Relaxed structures from a DFT study of P on Si's site in Si2ON2 (Cmc21)

They can include metastable forms and reference structures, such as a clean host or a free molecule. Learned potentials proposed many of the starting structures, and made any amorphous part.

A periodic cell (N32O16PSi31, charge -4, atomic moments summing to 0.5 μB), relaxed in DD-RSH-CAM with forces of up to 0.24 eV/Å left:
80
Lattice="8.8846 -5.5009 0 -8.8846 -5.5009 0 0 -5.5009 -9.712" pbc="T T T"
Si -2.797 -13.06 -9.693
Si 2.931 -12.914 -9.694
Si -1.625 -10.222 -9.698
Si 2.856 -7.393 -9.665
O 4.497 -12.453 -9.642
O -4.379 -12.825 -9.534
Si 7.707 -10.313 -9.539
O -0.036 -9.936 -9.546
N -6.933 -11.748 -9.004
N 1.982 -11.648 -8.961
N -2.552 -8.985 -8.952
N 2.48 -8.954 -8.97
N -1.887 -6.322 -8.986
N -2.277 -14.504 -8.911
N 2.743 -14.318 -8.92
N -1.972 -11.731 -8.936
O -0.223 -5.032 -8.092
Si 1.312 -6.045 -7.523
Si -1.554 -11.848 -7.277
Si 1.628 -11.791 -7.292
Si -2.862 -9.051 -7.251
Si 6.06 -9.13 -7.286
Si -5.97 -9.025 -7.328
Si 2.867 -8.972 -7.295
Si -1.359 -6.241 -7.332
O 4.464 -9.306 -7.165
O 0.033 -12.052 -7.092
O -4.407 -9.325 -6.898
O 0.055 -6.847 -6.764
N 2.522 -7.503 -6.563
N -2.407 -13.125 -6.504
N 2.486 -13.023 -6.488
N -1.969 -10.356 -6.52
N 2.018 -10.291 -6.516
N -6.904 -10.248 -6.542
N -2.411 -7.571 -6.533
N 6.764 -10.42 -6.428
Si -1.563 -10.224 -4.855
Si 1.615 -10.155 -4.854
Si -2.833 -7.47 -4.888
Si 6.028 -7.479 -4.856
Si 2.867 -7.384 -4.947
Si 1.581 -4.657 -4.911
Si -6.009 -7.405 -4.844
Si -1.602 -4.741 -4.844
O 0.016 -9.972 -4.67
O -0.02 -4.443 -4.668
O -4.415 -7.2 -4.642
O 4.466 -7.178 -4.65
N -1.963 -11.73 -4.102
N -2.435 -8.966 -4.085
N 6.4 -8.979 -4.073
N -6.46 -8.887 -4.086
N 2.459 -8.857 -4.12
N -1.98 -6.224 -4.055
N 2.03 -6.116 -4.108
N 2.036 -11.632 -4.05
Si 1.636 -6.256 -2.452
Si -2.823 -9.158 -2.401
Si 2.812 -9.002 -2.445
Si -1.56 -6.368 -2.411
Si 7.276 -6.367 -2.414
Si -7.341 -6.267 -2.376
Si -2.919 -3.636 -2.424
Si 2.871 -3.498 -2.43
O -0.02 -12.17 -2.263
O -4.437 -9.295 -2.269
O 0.039 -6.467 -2.265
O 4.376 -9.41 -2.249
N 1.694 -10.157 -1.809
N 6.422 -7.674 -1.677
N -6.373 -7.505 -1.67
N 2.561 -7.478 -1.704
N 1.982 -4.759 -1.671
N -2.057 -10.448 -1.634
N -2.384 -7.655 -1.648
N -2.047 -4.896 -1.643
P 0.499 -9.271 -0.898
Si 1.576 -4.662 0.001
Si -2.872 -1.947 -0.016

A periodic cell (N32O16PSi31, charge -5), relaxed in DD-RSH-CAM with forces of up to 0.20 eV/Å left:
80
Lattice="8.8846 -5.5009 0 -8.8846 -5.5009 0 0 -5.5009 -9.712" pbc="T T T"
Si 2.912 -12.959 -9.7
O 4.481 -12.491 -9.653
Si -1.601 -10.162 -9.656
Si 1.602 -10.184 -9.708
Si 2.82 -7.408 -9.653
Si -2.856 -12.97 -9.649
Si 7.599 -10.186 -9.59
O -4.429 -12.726 -9.462
O -0.006 -9.93 -9.521
N 1.976 -11.681 -8.968
N 2.522 -8.986 -8.967
N 1.856 -6.296 -9.042
N -2.306 -14.383 -8.877
N 2.721 -14.368 -8.942
N -1.999 -11.657 -8.885
N 6.938 -11.694 -8.867
N -2.491 -8.899 -8.894
O -0.096 -15.562 -8.4
Si 1.044 -5.6 -7.843
Si -5.959 -9.034 -7.354
Si 1.641 -11.811 -7.297
Si 6.086 -9.08 -7.26
Si 2.948 -9.028 -7.282
Si -1.552 -11.826 -7.231
O 4.533 -9.439 -7.219
Si -2.856 -9.073 -7.22
Si -1.565 -6.31 -7.218
O 0.039 -12.051 -7.084
O 0 -6.56 -6.956
O -4.404 -9.347 -6.907
N -6.952 -10.222 -6.604
N 2.524 -13.046 -6.53
N -1.954 -10.334 -6.464
N 2.084 -10.345 -6.532
N 2.713 -7.641 -6.476
N -2.412 -13.088 -6.426
N 6.83 -10.363 -6.404
N -2.43 -7.596 -6.445
Si 1.578 -4.742 -4.951
Si 1.695 -10.181 -4.87
Si -6.011 -7.473 -4.884
Si 2.962 -7.46 -4.896
Si -1.481 -10.187 -4.797
O 0.101 -9.908 -4.798
Si -2.839 -7.484 -4.79
Si -1.597 -4.704 -4.786
Si 6.098 -7.398 -4.74
O -4.422 -7.269 -4.63
O -0.007 -4.509 -4.648
O 4.532 -7.129 -4.488
N 2.054 -11.702 -4.125
N -6.481 -8.95 -4.132
N 2.547 -8.931 -4.064
N 2.028 -6.19 -4.113
N -1.857 -11.654 -4.012
N -2.372 -8.942 -4.014
N 6.452 -8.928 -4.003
N -2.032 -6.183 -4.012
Si -7.298 -6.43 -2.457
Si 1.598 -6.314 -2.457
Si 2.84 -3.561 -2.466
O -4.477 -9.314 -2.409
Si 2.796 -9.094 -2.377
Si -1.604 -6.334 -2.361
O 0.106 -1.592 -2.431
Si -2.88 -9.145 -2.345
Si 7.563 -6.192 -2.294
Si -2.868 -3.528 -2.339
O -0.006 -6.496 -2.248
O 4.416 -9.323 -2.142
N 1.708 -10.326 -1.881
P -0.01 -9.88 -1.696
N -6.303 -7.578 -1.678
N 2.439 -7.567 -1.666
N 1.977 -4.82 -1.676
N -2.479 -7.596 -1.613
N 6.552 -7.58 -1.61
N -2.036 -4.848 -1.592
N 6.526 -4.945 -1.449
Si -2.843 -1.85 0
